Computed values

r2SCAN+SOC gives tetragonal ZrW4Mo5 (#123) a volume of 16.3 Å³/atom.
PBEsol predicts that monoclinic Mg4La4N4S3O (#8) has a volume of 18.6 Å³/atom.
vdW-DF2 gives rhombohedral TaSe2 (#166) a volume of 25.6 Å³/atom. Experiment gives TaSe2 (P63/mmc) a volume of 21.67 Å³/atom (diffraction).
r2SCAN predicts that MgAg2SiS4 (I-42m) has a volume of 21.6 Å³/atom.
r2SCAN+D3(BJ) predicts that monoclinic Cu2CdGeSSe3 (#8) has a volume of 21.8 Å³/atom.
MACE-MPA-0 (machine-learned potential) predicts that FePtCu3 (Cm) has a volume of 13.1 Å³/atom.
HSE06 gives monoclinic Cs2Tl3Cl5 (#12) a volume of 38.6 Å³/atom.
PBEsol predicts that orthorhombic Mo8Co3Ir5 (#42) has a volume of 13.8 Å³/atom.
BEEF-vdW predicts that PdIrTe3 (Cmc21) has a volume of 24.3 Å³/atom.
SevenNet-l3i5 (machine-learned potential) gives tetragonal LaZnAs2 (#129) a volume of 22.6 Å³/atom.
r2SCAN gives orthorhombic Cd3MgS3Se (#25) a volume of 25.5 Å³/atom.
r2SCAN predicts that hexagonal Sc2HfB6 (#191) has a volume of 10.0 Å³/atom.
PBEsol gives tetragonal TaW7 (#115) a volume of 16.2 Å³/atom.
r2SCAN+D3(BJ) predicts that tetragonal ZrPdIn2 (#123) has a volume of 19.3 Å³/atom.
r2SCAN predicts that orthorhombic FeCo5Ni6 (#71) has a volume of 10.7 Å³/atom.
MACE-MPA-0 (machine-learned potential) gives zinc blende BP (#216) a volume of 11.6 Å³/atom. As measured, BP (F-43m) has a volume of 11.77 Å³/atom (diffraction).
PBEsol gives rhombohedral AuCuSn2 (#148) a volume of 20.4 Å³/atom.
EAM (force field) gives ZrPdAg (P63/mmc) a volume of 18.7 Å³/atom.
r2SCAN predicts that θ-TaN (#187) has a volume of 10.8 Å³/atom. As measured, it has a volume of 10.78 Å³/atom (diffraction).
r2SCAN gives orthorhombic CdHg4SSe4 (#44) a volume of 28.7 Å³/atom.
MACE-MPA-0 (machine-learned potential) gives tetragonal Fe5AlSi4 (#123) a volume of 10.4 Å³/atom.
r2SCAN gives Mg2Ge2P3Sb (C2) a volume of 24.0 Å³/atom.
PBEsol gives orthorhombic ScPd4Au (#65) a volume of 15.5 Å³/atom.
HSE06 gives triclinic MgZnIn2Si2N6 (#1) a volume of 11.9 Å³/atom.
r2SCAN+D3(BJ) gives monoclinic Zr2NbTe6 (#12) a volume of 30.1 Å³/atom.
PET-OMat-S (machine-learned potential) predicts that orthorhombic Mg5Sn2 (#72) has a volume of 23.7 Å³/atom.
r2SCAN predicts that cubic AgAl (#227) has a volume of 16.5 Å³/atom. Experiment gives AgAl (R-3m) a volume of 17.18 Å³/atom (diffraction).
r2SCAN+D3(BJ) gives monoclinic PtSTe (#8) a volume of 22.9 Å³/atom.
r2SCAN predicts that monoclinic La6P5S (#12) has a volume of 27.5 Å³/atom.
EAM (force field) predicts that tetragonal CuAg4Al4 (#139) has a volume of 16.2 Å³/atom.
PBEsol predicts that monoclinic Ba2CN2Br2 (#12) has a volume of 25.8 Å³/atom.
r2SCAN gives hexagonal MgTi4InN2 (#187) a volume of 14.5 Å³/atom.